MnSiN2 (#194) / HISS (remark: not the ground state) / net moment: 0.75 μB per atom
TaRh6Al5 (#65) / HSE06 / calculated band gap: 0.00 eV
CaScAl6 (#123), biaxial ε_∥ = -1.5%, (001) plane / PBEsol / density of states within about 0.2 eV of the Fermi level: 0.346 states/eV per atom / energy relative to the unstrained cell: 5.006 meV/atom / mean in-plane stress, positive in tension: -2.884 GPa
PdCo3GeSi3 (R3), at 20 GPa / rSCAN / density of states within about 0.2 eV of the Fermi level: 0.394 states/eV per atom
B2AsSb (Aem2) / PBEsol / volume: 15.7 Å³ per atom
La2AlLuO6 (Pm), +2% uniaxial strain along [001] / r²SCAN / mean electron mass: 0.55 electron masses
InNbPt2 (#123) / r²SCAN (remark: doubtful) / mean Fermi velocity: 4.457 10⁵ m/s
Sc9In3N2 (#164) / WC / density of states within about 0.4 eV of the Fermi level: 0.802 states/eV per atom
Ni4AgAl5 (#123) / PBEsol / volume: 12.6 Å³ per atom
TiIrGe (#187) / PBEsol / density of states within about 0.2 eV of the Fermi level: 0.652 states/eV per atom / mean Fermi velocity: 4.324 10⁵ m/s / shear modulus (Hill average): 84.61 GPa / Young's modulus (Hill average): 224.1 GPa / energy relative to the Pnma structure: 6.96 meV/atom / Poisson's ratio (Hill average): 0.324
Ca2Ge4Se3S3 (#10), same cell size and shape as Ca2Sn4Se3S3 / HSE06 / calculated band gap: 1.12 eV
SrSnV2O8 (#164) / PBEsol (remark: doubtful: the cell's symmetry or starting geometry may have kept it from a lower structure) / calculated smallest direct gap: 3.316 eV
PdCo6 (#12) / PBEsol / volume: 11.1 Å³ per atom
NaBaTiBiO6 (#216), biaxial ε_∥ = +0.5%, (001) plane / PBEsol / energy relative to the unstrained cell: 0.548 meV/atom / mean in-plane stress, positive in tension: 1.610 GPa
PdSe2 (Pnnm) / r2SCAN+SOC / volume: 20.8 Å³ per atom [measured: PdSe2 (Pbca): volume = 21.20 Å³/atom (diffraction)]
RhGa2 (#225) / LDA / volume: 16.3 Å³ per atom
TiAu2 (#139) / PBEsol+DMFT / largest lasting moment of a d shell in the paramagnet: 0.380 μB / largest instantaneous moment of a d shell: 1.680 μB / mass enhancement of the quasiparticles: 1.432
Pd4ZnAg2 (Immm) / r²SCAN / energy of formation: -0.21 eV per atom
Ge3Sc2Se3Te3 (#160) / rev-vdW-DF2 / energy of formation: -0.70 eV per atom
NbPd2Al (P63/mmc), on the lattice of HfPd2Al / AM05 / calculated band gap: 0.00 eV
Lu3InC (#221), biaxial ε_∥ = +1.6%, (110) plane / BLYP / volume: 23.1 Å³ per atom
FeCu12In3 (#123), +4.5% strain along the [100] axis, no transverse cell relaxation / PBEsol / density of states within about 0.4 eV of the Fermi level: 0.452 states/eV per atom / spin polarisation near the Fermi level: -33.43 % / largest spin moment on one atom: 2.703 μB / energy relative to the unstrained cell: 12.86 meV/atom / uniaxial stress, positive in tension: 6.779 GPa
Rb3NaS2 (#115), same cell size and shape as Cs3NaS2 / PBEsol / calculated smallest direct gap: 1.741 eV
Fe2Co3Ga (#65) / PBEsol / density of states within about 0.2 eV of the Fermi level: 0.457 states/eV per atom / spin polarisation near the Fermi level: -11.34 % / largest spin moment on one atom: 2.740 μB
Al3Se2S (#156) / r2SCAN+D3(BJ) / calculated band gap: 1.56 eV
AgCuO2 (P21/c), +3.6% shear strain between [100] and [010] / vdW-DF-cx / energy relative to the unstrained cell: 1.733 meV/atom / shear stress: 1.382 GPa
CrPd2 (#11), biaxial ε_∥ = -2.4%, (001) plane / PBEsol / longest distance from Pd to its first shell of neighbours: 2.771 Å / strain normal to the (001) plane: 2.830 %
Sr2MnTaO6 (#225) / WC (remark: doubtful: it includes the strain energy of another functional's geometry) / energy of formation: -2.91 eV per atom
LiNbO3-type MgTiO3 (R3c), +0.75% uniaxial strain along [1-100] / PBEsol+DMFT / calculated band gap: 4.83 eV [measured: unstrained MgTiO3 (R-3): band gap = 3.7 eV (298 K)]
In4BP2Sb3 (#5) / PBEsol / density of states within about 0.2 eV of the Fermi level: 0.436 states/eV per atom
In2Al4N3As3 (P3m1) / N12 / density of states within about 0.4 eV of the Fermi level: 0.116 states/eV per atom
C6N4 (#14), biaxial ε_∥ = -0.8%, (010) plane / r2SCAN+D3(BJ) / lattice constant a: 6.799 Å / lattice constant b: 6.016 Å / lattice constant c: 9.308 Å / density: 1.448 g/cm³ / mean distance to the nearest neighbour: 1.200 Å / shortest distance from C to its first shell of neighbours: 1.158 Å [measured: C6N4 (P21/c): b = 6.214 Å (295 K, diffraction, on the paper's own axes)]